DFT results

| Crystal | Symmetry | System | Method | Remark | Result | experiment |
|---|---|---|---|---|---|---|
| orthorhombic GaY2P | Cmcm, no. 63 | - | r²SCAN | - | ρ(300 K) 39.0 μΩ-cm | - |
| orthorhombic silicon diphosphide | Pnma, no. 62 | - | r²SCAN and r²SCAN+rVV10 | - | ε(0) 9.2 | SiP2 (orthorhombic layered, Pnma): static permittivity 8.1 (film, along c, Hall carrier density versus top gate voltage) |
| triclinic MgNa3HP2O8 | P-1, no. 2 | p-type conduction | r²SCAN + SOC | - | absolute Seebeck coefficient S(T = 600 K) at doping level N = 1e+18 cm⁻³ 778 μV/K; absolute Seebeck coefficient S(T = 600 K) at doping level N = 1e+19 cm⁻³ 580 μV/K; absolute Seebeck coefficient S(T = 600 K) at doping level N = 1e+20 cm⁻³ 382 μV/K; absolute Seebeck coefficient S(T = 600 K) at doping level N = 1e+21 cm⁻³ 188 μV/K | - |
| monoclinic HgCu2SiSe2S2 | C2, no. 5 | - | r²SCAN | - | C11 108 GPa; C12 61.8 GPa; C13 47.6 GPa; C22 98.7 GPa; C23 62.5 GPa; C33 107 GPa | - |
| rhombohedral silver(I) nitrate | R3c, no. 161 | p-type conduction | HSE06 + SOC | - | absolute Seebeck coefficient S(T = 900 K) at doping level N = 1e+18 cm⁻³ 876 μV/K; absolute Seebeck coefficient S(T = 900 K) at doping level N = 1e+19 cm⁻³ 678 μV/K; absolute Seebeck coefficient S(T = 900 K) at doping level N = 1e+20 cm⁻³ 480 μV/K; absolute Seebeck coefficient S(T = 900 K) at doping level N = 1e+21 cm⁻³ 281 μV/K | - |
| orthorhombic potassium pentazolate | Pnma, no. 62 | - | r²SCAN | - | one-dimensional rms displacement of K atoms at 298 K 0.166 Å; one-dimensional rms displacement of N atoms at 298 K 0.188 Å | - |
| CsLa2CuSe4 | Cmcm | - | r²SCAN+rVV10 | - | u_rms(Cs) along a at 298 K 0.119 Å; root mean square displacement (RMSD) of Cs along the crystallographic b axis at 298 K 0.116 Å; r.m.s. amplitude of thermal vibration of Cs along the c-axis at T = 298 K 0.137 Å; u_rms(La) along a at 298 K 0.086 Å; root mean square displacement (RMSD) of La along the crystallographic b axis at 298 K 0.095 Å; r.m.s. amplitude of thermal vibration of La along the c-axis at T = 298 K 0.097 Å | - |
| hexagonal PbAgEr | P-62m, no. 189 | - | r²SCAN | - | percent change in lattice parameter a per 1% change in volume 0.37; percent change in lattice parameter c per 1% change in volume 0.26 | - |
| monoclinic Bi4Ca3Ba2 | P21/c, no. 14 | - | r²SCAN + SOC | The undoped crystal's own electrons and holes change the coefficient by 10 μV/K or more up to 10¹⁸ per cm³ at 300 K, up to 10¹⁹ at 600 K and up to 10²⁰ at 900 K, and the second set's often at heavier doping and lower temperature too. Those values hang on the gap, and on giving electrons and holes the same relaxation time. r2SCAN usually makes a gap too narrow. HSE06 gives these bands a gap of 0.31 eV | intrinsic electrical conductivity in the most conductive direction divided by the relaxation time at room temperature 0.031 ×10¹⁸ per Ω m s; intrinsic electrical conductivity in the most conductive direction divided by the relaxation time at 600 K 0.99 ×10¹⁸ per Ω m s; intrinsic electrical conductivity in the most conductive direction divided by the relaxation time at 900 K 3.3 ×10¹⁸ per Ω m s; σ2/τ (undoped, 300 K) 0.030 ×10¹⁸ per Ω m s; σ2/τ (undoped, 600 K) 0.84 ×10¹⁸ per Ω m s; σ2/τ (undoped, 900 K) 2.8 ×10¹⁸ per Ω m s | - |
| trigonal GaInTeSe | P3m1, no. 156 | - | r²SCAN+rVV10 | without LO-TO splitting | top zone-centre optical mode 252 1/cm | - |
| orthorhombic NbScB4 | Immm, no. 71 | - | r²SCAN | - | phonon energy ħω below which 50% of the resistivity ρ(77 K) arises 27 meV | - |
| trigonal TaCoTe2 | P3m1, no. 156 | - | r²SCAN+rVV10 | - | one-dimensional rms displacement of Co atoms at 298 K 0.076 Å; one-dimensional rms displacement of Ta atoms at 298 K 0.074 Å; one-dimensional rms displacement of Te atoms at 298 K 0.082 Å | - |
| 3R β-copper thiocyanate | R3m, no. 160 | N 1s photoelectron line, reference: TiN, in space group 225 | r²SCAN | - | core-level-to-VBM binding energy difference 398.56 eV; XPS binding energy shift 1.39 eV; initial-state contribution to the core-level shift 0.01 eV; screening contribution to ΔEB 1.38 eV | - |
| trigonal ZnSr3Sb2O9 | P-3m1, no. 164 | - | r²SCAN | has imaginary modes; without LO-TO splitting | top zone-centre optical mode 796 1/cm | - |
| tetragonal InBa3S4Cl | I4/mcm, no. 140 | - | r²SCAN+rVV10 | - | mean onsite force constant of the barium atoms 67 N/m; mean onsite force constant of the indium atoms 185 N/m; mean onsite force constant of the sulfur atoms 94 N/m; mean onsite force constant of the chlorine atoms 49 N/m | - |
| beta′-AgZn | Pm-3m | - | r²SCAN | - | ħω_p 9.7 eV; RMS Fermi speed 1.54 ×10⁶ m/s; spin-summed density of states at the Fermi energy 0.23 per eV per atom; λe-ph 0.40; transport e-ph coupling strength (λtr) 0.43; phonon energy at which the cumulative transport electron-phonon coupling reaches half its total 8.1 meV | - |